DFT results

According to PET-OMAD-S (machine-learned potential), ZrGeSi2O8 [Pm] (remark: without LO-TO splitting) has a highest-frequency Γ mode without LO–TO splitting of 878 cm⁻¹.

At the PET-OMat-S (machine-learned potential) level, Co2Rh [P-3m1] (remark: without LO-TO splitting) shows a highest-frequency Γ mode without LO–TO splitting of 269 cm⁻¹.

According to PET-OMat-S (machine-learned potential), BiVO4 [Cmmm] (remark: without LO-TO splitting) has a highest-frequency Γ mode without LO–TO splitting of 649 cm⁻¹. Experiment gives BiVO4 (monoclinic scheelite (clinobisvanite), C2/c) a highest zone-centre phonon of 826 cm⁻¹ (powder, Raman spectroscopy).

At the GGA-PBE level, Hg2SSe [R-3m] (remark: without LO-TO splitting) shows a highest-frequency Γ mode without LO–TO splitting of 170 cm⁻¹.